Simulation summary

tantalum (Ta) (Im$\bar{3}$m), under biaxial strain of +3% in the (001) plane | r²SCAN | electronic DOS in a window of about ±0.2 eV centered on the Fermi energy 1.331 states/eV per atom | average v$_F$ 5.677 10⁵ m/s | direction-averaged Drude plasma frequency 8.473 eV | basal-plane Drude plasma energy ħω_p 8.158 eV | ħω_p,c 9.070 eV | directionally averaged resistivity–mean free path product 4.509 10⁻¹⁶ Ω m²; vs measured: unstrained Ta (Im-3m): plasma energy 6.2 eV, plasma energy 7.2 eV (295 K, Drude fit)
AlAsBN (R3m), -3% uniaxial deformation along [0001] | PBEsol | length of lattice vector a 3.259 Å | length of lattice vector c 15.76 Å | density ρ 4.356 g/cc | average nearest-neighbor distance 1.779 Å | minimum first-shell coordination distance d$_{min}$ of Al 1.946 Å | longest Al bond length in the first coordination shell 1.946 Å